{"compound": "Ga4 S1 Se1 Te2", "space_group": "Pm", "method": "DFT-LDA", "calculated band gap [eV]": 0.33}
{"compound": "Al2 S1 Se2", "space_group": "I41md", "system": "-3.6% strain along [110], no Poisson relaxation", "method": "MGGAC", "m_e* [m_e]": 0.42}
{"compound": "In2 N1 Sb1", "space_group": "R3m", "system": "+3% [0001]/[11-20] shear strain", "method": "r2SCAN meta-GGA", "average distance from each atom to its closest neighbor [Å]": 2.349, "shortest Sb–X distance (X in the first shell) [Å]": 2.749, "longest center-to-vertex distance in the Sb coordination polyhedron [Å]": 2.920}
{"compound": "AuBiCo6In4", "space_group": "P3m1", "method": "vdW-DF2", "net spin moment [μB per atom]": 0.50}
{"compound": "Al1 Cd1 P1 S1", "space_group": "R3m", "method": "OFR2", "volume [Å^3/atom]": 22.2}
{"compound": "As2 Cr1 Mo1", "space_group": "Pmc21", "method": "r2SCAN meta-GGA", "volume [Å^3/atom]": 15.1}
{"compound": "CsCN (caesium cyanide)", "space_group": "R3m", "method": "r2SCAN meta-GGA", "m_e* [m_e]": 0.71}
{"compound": "La1 Mg2 O6 Ta1", "space_group": "R-3", "method": "r2SCAN meta-GGA", "remark": "doubtful", "m_e* [m_e]": 1.57}
{"compound": "YNiGe2", "space_group": "Cmcm", "system": "+2% biaxial strain in the (010) plane", "method": "DFT (PBEsol)", "volume [Å^3/atom]": 17.6}
{"compound": "MnAl (manganese aluminum)", "space_group": "P4/mmm", "system": "spin spiral, turn angle 120°", "observed": "MnAl (τ, P4/mmm): ordered moment 1.94 μB (for Mn)", "method": "DFT-LDA", "electronic DOS in a window of about ±0.4 eV centered on the Fermi energy [states/eV per atom]": 1.034, "maximum local spin moment [Bohr magnetons]": 1.883, "ΔE vs. the calculation with initially parallel spins [meV per Mn atom]": 139.8}
{"compound": "Co4 Cu1 Pt5", "space_group": "P4/mmm", "method": "DFT (PBEsol)", "remark": "without LO-TO splitting", "highest Γ-point phonon frequency [1/cm]": 268}
{"compound": "Br8 C10 N2", "space_group": "P21/c", "system": "under 1 GPa pressure", "method": "rVV10", "remark": "without LO-TO splitting", "highest Γ-point phonon frequency [1/cm]": 2077}
{"compound": "M-yttrium orthoniobate", "system": "under biaxial strain of -2.25% in the (010) plane", "observed": "unstrained YNbO4 (C2/c): volume 12.22 Å³/atom (diffraction)", "method": "HSE06 hybrid DFT", "volume [Å^3/atom]": 11.9}
{"compound": "ScZr2NbC4", "space_group": "P-1", "method": "PET-OMAD-S (machine-learned potential)", "polycrystalline shear modulus in the Voigt-Reuss-Hill approximation [GPa]": 151.2, "Hill-averaged Young's modulus [GPa]": 367.6, "highest Γ-point phonon frequency of the simulation cell [1/cm]": 699.0, "ΔE relative to the P2/m configuration [meV/atom]": -3.652, "VRH Poisson's ratio": 0.216, "isotropic aggregate V_P [km s⁻¹]": 8.128}
{"compound": "Cr1 Cu3", "space_group": "I4/mmm", "system": "same cell size and shape as CrAu3", "method": "DFT (PBEsol)", "net spin moment [μB per atom]": 0.00}
{"compound": "Rb2UO4 (rubidium monouranate)", "space_group": "Cmmm", "method": "r2SCAN meta-GGA", "volume [Å^3/atom]": 23.9}
{"compound": "Ba3 F14 Sr1 Zn3", "space_group": "P31m", "method": "DFT (PBEsol)", "volume [Å^3/atom]": 14.8}
{"compound": "Ru2As2TeSe", "space_group": "P-1", "method": "MS-B86bl", "remark": "doubtful: it includes the strain energy of another functional's geometry", "formation energy per atom [eV/atom]": -0.44}
{"compound": "As1 Sb1 Y2", "space_group": "P4/mmm", "method": "MS-B86bl", "formation energy per atom [eV/atom]": -1.37}
{"compound": "C2 Hf1 Mo2", "space_group": "R-3m", "method": "MACE-MPA-0 (machine-learned potential)", "polycrystalline shear modulus in the Voigt-Reuss-Hill approximation [GPa]": 105.6, "Hill-averaged Young's modulus [GPa]": 279.1, "second-order elastic constant C11 [GPa]": 454.5, "second-order elastic constant C12 [GPa]": 148.4, "second-order elastic constant C13 [GPa]": 173.6, "second-order elastic constant C33 [GPa]": 437.3}
{"compound": "CoCuP", "space_group": "F-43m", "method": "r2SCAN meta-GGA", "calculated density [g/cm3]": 6.997, "average distance from each atom to its closest neighbor [Å]": 2.278, "unit cell dimension a [Å]": 5.262, "average P-site bond length (8 nearest neighbors) [Å]": 2.278}
{"compound": "infinite-layer LaNiO2", "system": "under 15 GPa pressure", "method": "DFT (PBEsol)", "electronic DOS in a window of about ±0.2 eV centered on the Fermi energy [states/eV per atom]": 0.307, "Fermi-surface average of v_F [10⁵ m/s]": 5.089, "maximum local spin moment [Bohr magnetons]": 0.080}
{"compound": "TaP", "space_group": "Cmcm", "method": "r2SCAN meta-GGA", "reflectance R at λ = 589 nm [%]": 50.73, "refractive index at 589 nm": 3.310, "refractive index at 193 nm": 2.239, "extinction coefficient at 193 nm": 2.576}
{"compound": "Cu1 In5 Pd4", "space_group": "P3m1", "system": "under biaxial strain of -1% in the (0001) plane", "method": "DFT (PBEsol)", "volume [Å^3/atom]": 18.0}
{"compound": "F6 Ra1 Rb1", "space_group": "Pm-3", "method": "DFT (PBEsol)", "volume [Å^3/atom]": 17.3}
{"compound": "As2 La4 Ta1 Te1", "space_group": "P2/m", "method": "r2SCAN+SOC", "formation energy per atom [eV/atom]": -0.87}
{"compound": "CClF3 (Freon 13)", "space_group": "Cmc21", "method": "DD-r2SCANH", "calculated lowest direct bandgap [eV]": 12.35}
{"compound": "LaZn2SbAs", "space_group": "P4/nmm", "method": "DFT (PBEsol)", "remark": "without LO-TO splitting", "highest Γ-point phonon frequency [1/cm]": 204}
{"compound": "Co4 Ga2 Ni1 Ru1", "space_group": "R-3m", "method": "PET-OMat-S (machine-learned potential)", "remark": "without LO-TO splitting", "highest Γ-point phonon frequency [1/cm]": 245}
{"compound": "C9H3Cl2NO2S", "space_group": "C2/c", "method": "rVV10", "formation energy per atom [eV/atom]": -0.17}
{"compound": "SiH3Cl", "space_group": "Cmc21", "method": "HSE06+BSE", "binding energy E_b of the lowest-energy direct exciton [eV]": 1.912, "lowest bright exciton energy [eV]": 5.076, "RI at 589 nm (incl. excitons)": 1.702}
{"compound": "Co1 Hf4 Ru3", "space_group": "Pmmm", "system": "under biaxial strain of +1% in the (001) plane", "method": "DFT (PBEsol)", "net spin moment [μB per atom]": 0.07}